DFT results

Q: What does DFT (PBEsol) give for UPS (P4/nmm)?
A: The total magnetic moment per atom is 0.65 Bohr magnetons per atom.
As measured, UPS (P4/nmm) has a saturation moment per atom of 0.3433 μB (single crystal, 20 K, vibrating-sample magnetometry).

Q: What does HSE06 hybrid DFT give for a (010)-cut slab of lead(IV) sulfide (PbS2) (roughly 10 Å in thickness, outermost Pb sites occupied by Mn)?
A: The total magnetic moment per atom is 1.11 Bohr magnetons per atom.

Q: What does DFT (PBEsol) give for Fe5MnCoNi5 (Cm)?
A: The total magnetic moment per atom is 1.65 Bohr magnetons per atom.

Q: What does DFT (PBEsol) give for the (010) AgCoF4 surface (Cmmm) (d_slab = 10.9 Å) (remark: not the ground state)?
A: The total magnetic moment per atom is 0.64 Bohr magnetons per atom.